First-principles data

| crystal | space group | theory | remark | result | lab value |
|---|---|---|---|---|---|
| Cs2AgAuS2 | Pmma | HSE06 hybrid DFT | - | calculated Eg^dir 2.82 eV | - |
| CsCuZrSe3 | Cmcm | HSE06 hybrid DFT | - | calculated Eg^dir 1.01 eV | - |
| RbScO2 | R-3m | HSE06 hybrid DFT | - | calculated Eg^dir 5.32 eV; density ρ 4.61 g/cc; decomposition energy ΔEd (compound minus competing phases) 17 meV per atom | - |
| 2H-CdI2 | - | HSE06+D3 | - | calculated Eg^dir 3.66 eV; density ρ 5.93 g/cc | density = 5.67 g/cm³ (α (C6)); CdI2 (P63mc): smallest direct gap = 3.8 eV (at an unstated temperature, by optical reflectivity, on a single crystal) |
| alpha-ZrNCl | Pmmn | HSE06 hybrid DFT | - | calculated Eg^dir 2.91 eV | ZrNCl (R-3m): smallest direct gap = 3.4 eV (at an unstated temperature, by optical absorption) |
| Sr(N3)2 | C2/c | HSE06 hybrid DFT | - | calculated Eg^dir 4.48 eV | - |
| CsAlTiO4 | Imm2 | r2SCAN meta-GGA | - | calculated Eg^dir 4.53 eV | - |
| CaCuO2Br | Cmcm | r2SCANh | - | calculated Eg^dir 1.92 eV; density ρ 4.17 g/cc | - |
| SrLuCuS3 | Cmcm | HSE06 hybrid DFT | - | calculated Eg^dir 2.50 eV | - |
| RbKO | P4/nmm | HSE06 hybrid DFT | - | calculated Eg^dir 3.21 eV | - |
| Ho2S3 | R-3c | HSE06 hybrid DFT | 4f levels left out | calculated Eg^dir 3.66 eV | Ho2S3 (monoclinic, P21/m): band gap = 2.58 eV |
| CaCo4O5 | I-4 | r2SCAN+U | - | calculated Eg^dir 1.80 eV | - |